Calculated properties

When a (10-10)-oriented Ti2InN MAX phase surface (13.2-Å-thick slab) is calculated with HSE06 (remark: doubtful: it includes the strain energy of another functional's geometry), the surface energy σ is 2.29 J m⁻². When a (100)-oriented InGaBSb3 surface (Imm2, #44) (4.1-Å-thick slab) is calculated with HSE06, the calculated Eg (direct) is 0.869 eV. We ran r2SCAN on neutral antisite Cd on the Hg sublattice (Cd_Hg) in Cd2HgSeTe2 (Cm, #8) (36-atom cell, chemical potentials of the pure elements) and found that its energy of formation is -0.83 eV. When a (010) slab of barium strontium chromium oxide BaSrCrO4 (P2_1/m, #11) (11.5-Å-thick slab) is calculated with r2SCAN, the VBM depth below vacuum is 3.48 eV. We ran revTPSS on a (001) slab of barium hafnium oxide Ba2HfO4 (I4/mmm, #139) (13.3-Å-thick slab) (remark: doubtful: it includes the strain energy of another functional's geometry) and found that its surface energy σ is 0.50 J m⁻². When a (100)-oriented LaRhSiN surface (P4/nmm, #129) (7.9-Å-thick slab) is calculated with rMGGAC, the calculated band-gap energy is 0.00 eV. When substitutional Au on the Si site (Au_Si) in tribarium silicate (I4/mcm, #140) (on 1 of 4 sublattice sites) is calculated with HSE06, the substitutional energy is 12.14 eV. We ran HSE06 on substitutional Gd on the Ti site (Gd_Ti) in C54 titanium disilicide (Fddd, #70) (on 1 of 12 sublattice sites) and found that its average DOS within approximately ±0.4 eV of the Fermi level is 0.309 states/eV per atom, its near-EF spin polarization is -1.61 %, its net spin magnetization integrated over the cell is 7.239 Bohr magnetons and its maximum site-projected spin moment is 7.021 Bohr magnetons. We ran r²SCAN+SOC on the (110) surface of MgYPt2 (Fm-3m) (7.0 Å film) and found that its E_vac − EF is 3.73 eV. We ran v2-sregTM on a (0001)-oriented intermetallic Ta2Mo5 surface (R-3m, #166) (19.3-Å-thick slab) and found that its average DOS within approximately ±0.2 eV of the Fermi level is 0.607 states/eV per atom. We ran HISS on the copper manganese bismuth selenide CuMnBiSe3 (P2_1/m, #11) (remark: not the ground state) and found that its calculated band-gap energy is 1.00 eV. We ran HSE06 on the barium lanthanum ruthenium oxide Ba2LaRuO6 (P-1, #2) (remark: not the ground state; doubtful: differences from other cells or methods may come from unequal k-meshes, smearings or other settings) and found that its maximum site-projected spin moment is 1.904 Bohr magnetons. Experiment gives Ba2LaRuO6 (P-1) an ordered moment of 1.96 μB (powder, for Ru, neutron diffraction). We ran rev-vdW-DF2 on a 2D sheet of ordered Sn0.5Ge0.5Se2 (P2_1/m, #11) (1 layer thick) and found that its VBM depth below vacuum is 5.91 eV. We ran r2SCAN on C substituting for Ge (site 3 of 3) in SnGe5Te6 (Pm) (1 in 10) and found that its lattice parameter along the a axis is 4.457 Å, its lattice parameter b is 12.54 Å, its c is 6.132 Å, its average distance from the dopant site to its 6 nearest neighbors is 2.982 Å and its lattice volume change on a per-atom basis is -2.333 %. When intermetallic Ti9FeAu17 (I4mm, #107) is calculated with LDA, the average DOS within approximately ±0.4 eV of the Fermi level is 0.579 states/eV per atom. When Ba2ZnNSb (P2_1/m, #11) is calculated with optB88-vdW (remark: doubtful: it includes the strain energy of another functional's geometry), the formation energy is -0.86 eV/atom. When intermetallic CaYPt2 (Fm-3m, #225) is calculated with PBEsol, the average DOS within approximately ±0.4 eV of the Fermi level is 0.420 states/eV per atom. When a 2D sheet of magnesium manganese chloride Mg2MnCl6 (C2/m, #12) (2-layer) is calculated with r2SCAN, the conduction band minimum below the vacuum level is 3.77 eV. When substitutional Bi on the Cu site (Bi_Cu) in H2CuSe2O6 (P2_1/c, #14) (on 1 of 4 sublattice sites) is calculated with PBEsol (remark: not the ground state), the substitutional energy is -0.78 eV. When Ti4V2C3N3 (P3m1, #156) is calculated with PBEsol, the formation energy is -1.28 eV/atom. We ran r2SCAN on a neutral Zr vacancy (V_Zr) (3-fold site) in zirconium zinc oxide Zr4ZnO2 (P2_1/m, #11) (28-atom cell, chemical potentials of the pure elements) and found that its energy of formation is 1.11 eV. When a neutral H interstitial in CsMnCl3 (Pm-3m) (30-atom cell) is calculated with BEEF-vdW, the calculated largest spacing between adjacent energy levels near the Fermi level is 1.257 eV and the calculated energy separation between the highest filled and lowest empty states is 1.257 eV. We ran N12 on a (100)-oriented Cs2IrCl4Br2 surface (I4/mmm, #139) (14.8-Å-thick slab) and found that its E_vac − EF is 5.86 eV. We ran r2SCAN on a neutral Pt vacancy (V_Pt) (site 2 of 3) in intermetallic La2ScPt4Ga3 (P-4m2, #115) (30 atoms/cell) and found that its average DOS within approximately ±0.4 eV of the Fermi level is 0.636 states/eV per atom.